Compound & Space group & System & Functional & Remark & Result & measured \\
\hline
(001)-oriented B1 PbSe surface & - & d$_{slab}$ = 9.2 Å & PW91 & - & electron affinity 3.78 eV & PbSe (Fm-3m): electron affinity = 4.2 eV \\
ordered Sn$_{0.25}$Si$_{0.25}$Ge$_{0.5}$ & R3m & V$_{Sn}^{×}$ defect, 28-atom cell, chemical potentials of the pure elements & PET-MAD-S 1.6 (machine-learned potential) & - & formation energy 2.24 eV & - \\
CuTe$_2$Cl & P2$_1$/c & nanosheet, 1 layer thick & PBE+D3(BJ) & - & theoretical band gap 0.84 eV & bulk CuTe2Cl (P21/c): optical gap = 1.2 eV (single crystal, 298 K, spectral reflectance) \\
WMoS$_2$Se$_2$ & P-6m2 & - & PBE+D3(BJ) & - & theoretical widest gap near the Fermi level 0.834 eV; theoretical gap between filled and empty levels 0.834 eV & WMoS2Se2 (alloy, P63/mmc): optical gap = 1.74 eV (nanostructure, UV-Vis absorbance) \\
NbZn3 & - & (111) film, about 9 Å thick, with Ir for the outermost Zn & AM05 & - & density of states within about 0.2 eV of the Fermi level 0.728 states/eV per atom & - \\
Nb$_2$MoWSe$_8$ & - & nanosheet & rSCAN & doubtful: it includes the strain energy of another functional's geometry & energy of mixing from NbWSe4 and NbMoSe4 as such sheets -1.829 meV/atom & - \\
Ga$_2$AlP$_2$As & P3m1 & - & HSE & - & theoretical widest gap near the Fermi level 2.229 eV; theoretical gap between filled and empty levels 2.229 eV & - \\
wadsleyite (Mg$_2$SiO$_4$) & Imma & - & GGA-PBEsol & - & lattice constant a 5.712 Å; lattice constant b 11.46 Å; lattice constant c 8.261 Å & a = 5.694, b = 11.46, c = 8.256 Å (diffraction, on the paper's own axes) \\